Computed values

Formula, Symmetry, System, expt., Method, Remark, Result
ThRu2Si2, I4/mmm, (001) surface, -, DFT-PBE, -, E_surf 1.56 J/m²
ordered AlSe0.5S0.5, R3m, -, -, rev-vdW-DF2, -, volumetric mass density 2.93 g/cm3; signed distance to the hull of all other phases (positive above) 20 meV/atom
Cs2Pd4In3, P-3m1, -, -, DFT (LDA), -, formation enthalpy -0.36 eV per atom
fluorite-type PbO2, -, -, "PbO2 (β, P42/mnm): optical gap = 1.7 eV", hybrid DFT (HSE06), -, calculated E_g 0.00 eV
Pb2TeO5, C2/c, Tl(Pb) defect, -, "r2SCAN, against HSE06's band edges", -, "acceptor level position above E_v 1.21 eV; deepest defect transition level, from the nearer of the VBM and CBM 1.21 eV"
linzhiite (FeSi2), -, -, volume = 12.47 Å³/atom (diffraction), DFT (r2SCAN), -, volume per atom 12.2 Å3/atom
Pr2Ir3Ge5, Ibam, spin polarisation off, -, DFT (r2SCAN), 4f levels left out, calculated E_g 0.00 eV
Nd4Ti3O12, R-3, (0001) slab, -, DFT (r2SCAN), -, E_surf 1.06 J/m²
rhombohedral Al4C3, R-3m, -, -, a fit to the RPA's screening (on r2SCAN's bands), -, screening parameter 1.33 Å⁻¹
BiHg2F7, Cm, -, -, DFT (r2SCAN), -, formation enthalpy -1.96 eV per atom
BaNiP, Pnma, -, -, DFT (r2SCAN), -, volume per atom 22.9 Å3/atom
NaLuO2, C2, -, -, hybrid DFT (HSE06), -, calculated E_g 5.71 eV
AcAl11GeO17N2, Cmc2_1, -, -, DFT (r2SCAN), -, calculated E_g 4.84 eV
ordered Mg0.5Zn0.5O, R-3m, -, "Mg0.5Zn0.5O (alloy): band gap = 4.5 eV (film, metastable solid solution)", DD-r2SCANH with spin-orbit coupling, -, calculated E_g 5.97 eV
SrSnS3, Pnma, -, -, DFT (r2SCAN), -, formation enthalpy -1.30 eV per atom
NbRhSb, Pnma, -, -, r2SCAN+rVV10, -, magnetization M 0.00 μB/atom
RhVO4, Cmcm, -, -, DFT (r2SCAN), -, volume per atom 12.0 Å3/atom
Sr2Mo2Ni12Ga3, R3m, -, -, DFT (r2SCAN), -, calculated E_g 0.00 eV
CuTe2Cl, P2_1/c, -, volume = 27.39 Å³/atom (diffraction), r2SCAN+rVV10, -, volume per atom 27.2 Å3/atom
MgSO4, Pnma, -, -, hybrid DFT (HSE06), -, calculated smallest direct gap 7.95 eV
TlCuSc2Se4, R3m, -, -, DFT (r2SCAN), -, magnetization M 0.00 μB/atom
HfO2 with an O vacancy on a threefold site next to Zr (Δμ(O) = −3 eV), -, -, -, "VASP (PBEsol, Makov-Payne)", -, trap depth E_t for the first electron 1.53 eV; relaxation energy E_rel of the first electron 1.06 eV; optical trap depth of the first electron 2.59 eV; U value of the defect 0.504 eV; binding energy E_bind 0.0317 eV
Na2BaMgV2O8, P-3m1, -, -, DFT (r2SCAN), -, magnetization M 0.00 μB/atom
L21 UAu2In, -, -, -, DFT-PBEsol, -, PBEsol band gap excluding f states (at the Hubbard-I valence) 0.0 eV